DFT results

We ran DFT (LDA) on AlN (#216) (+1.5% uniaxial strain along [111]) and found that its V/N is 10.4 Å3/atom. As measured, unstrained AlN (P63mc) has a volume of 10.43 Å³/atom (diffraction).